Computed values

| Formula | Symmetry | Case | Theory | Result | experimental value |
|---|---|---|---|---|---|
| FeCu2Ga4 | I4/mmm | -3% biaxial strain in the (100) plane, other dimensions held | DFT (r2SCAN) | lowest q = 0 optical phonon frequency ν$_{opt}$ (minus sign if imaginary) 71.11 cm-1 | - |
| CaClI | C2/m | at 0.5 GPa | HSE06+D3 | lowest q = 0 optical phonon frequency ν$_{opt}$ (minus sign if imaginary) 43.36 cm-1 | - |
| Ge1 Hf1 Ir1 Li1 | F$\bar{4}$3m | - | BEEF-vdW | lowest q = 0 optical phonon frequency ν$_{opt}$ (minus sign if imaginary) 158.1 cm-1 | - |
| Hg3 Mg1 Te4 | P$\bar{4}$m2 | - | DFT (r2SCAN) | lowest q = 0 optical phonon frequency ν$_{opt}$ (minus sign if imaginary) 16.66 cm-1 | - |
| Pt1 Ti4 | R$\bar{3}$m | in the unit cell of V$_{4}$Pt | PET-OMat-S (machine-learned potential) | lowest q = 0 optical phonon frequency ν$_{opt}$ (minus sign if imaginary) 182.8 cm-1 | - |
| ZnAs | Pbca | at 4 GPa | DFT (PBEsol) | lowest q = 0 optical phonon frequency ν$_{opt}$ (minus sign if imaginary) 47.16 cm-1; lattice thermal conductivity at 300 K, averaged over x, y and z 3.269 W/mK; Tr(κ$_{L}$)/3 at 300 K with zero isotopic mass variance 3.285 W/mK | ZnAs (Pbca) at ambient pressure: thermal conductivity 2 W/(m K) (295 K, total conductivity measured at 2-400 K) |
| NaKH2 | R3m | - | DFT (PBEsol) | lowest q = 0 optical phonon frequency ν$_{opt}$ (minus sign if imaginary) 66.79 cm-1; average electronic part of the relative permittivity 3.088; isotropically averaged refractive index n(λ → ∞) 1.757; linear birefringence (e-ray index minus o-ray index) -0.018 | - |
| Al1 As6 In5 | P$\bar{4}$m2 | - | DFT (r2SCAN) | lowest q = 0 optical phonon frequency ν$_{opt}$ (minus sign if imaginary) 41.32 cm-1; lattice thermal conductivity at 300 K, averaged over x, y and z 16.14 W/mK; lattice contribution to the thermal conductivity normal to the c axis at 300 K 18.10 W/mK; Tr(κ$_{L}$)/3 at 300 K with zero isotopic mass variance 16.17 W/mK | - |
| S1 Se1 Sn4 Te2 | Pm | - | rVV10 | lowest q = 0 optical phonon frequency ν$_{opt}$ (minus sign if imaginary) 21.83 cm-1 | - |
| ZnInAlO4 | Imma | - | DFT (PBEsol) | lowest q = 0 optical phonon frequency ν$_{opt}$ (minus sign if imaginary) 97.84 cm-1; average electronic part of the relative permittivity 4.126; lattice thermal conductivity at 300 K, averaged over x, y and z 13.02 W/mK; Tr(κ$_{L}$)/3 at 300 K with zero isotopic mass variance 13.13 W/mK; isotropically averaged refractive index n(λ → ∞) 2.031 | - |
| Al1 Ga1 S3 | Cc | uniaxial strain ∥ [001]: +0.5% | DFT (PBEsol) | lowest q = 0 optical phonon frequency ν$_{opt}$ (minus sign if imaginary) 73.12 cm-1; average electronic part of the relative permittivity 5.670; isotropically averaged refractive index n(λ → ∞) 2.381 | - |
| Mg2Hg2SSe3 | P3m1 | - | DFT (r2SCAN) | lowest q = 0 optical phonon frequency ν$_{opt}$ (minus sign if imaginary) 18.06 cm-1 | - |
| Al1 Pt1 Sr2 | R3m | under uniaxial strain of +2% in the [11$\bar{2}$0] direction, other dimensions fixed | DFT (r2SCAN) | lowest q = 0 optical phonon frequency ν$_{opt}$ (minus sign if imaginary) 67.45 cm-1 | - |
| Au1 Mg1 Sc2 | P4/mmm | - | hybrid DFT (HSE06) | lowest q = 0 optical phonon frequency ν$_{opt}$ (minus sign if imaginary) 98.74 cm-1 | - |
| Cs2YbCl4 | I4/mmm | - | DFT (r2SCAN) | lowest q = 0 optical phonon frequency ν$_{opt}$ (minus sign if imaginary) 38.52 cm-1 | - |
| Al9 Mo2 Nb1 | Fmmm | - | DFT (r2SCAN) | lowest q = 0 optical phonon frequency ν$_{opt}$ (minus sign if imaginary) -66.60 cm-1 | - |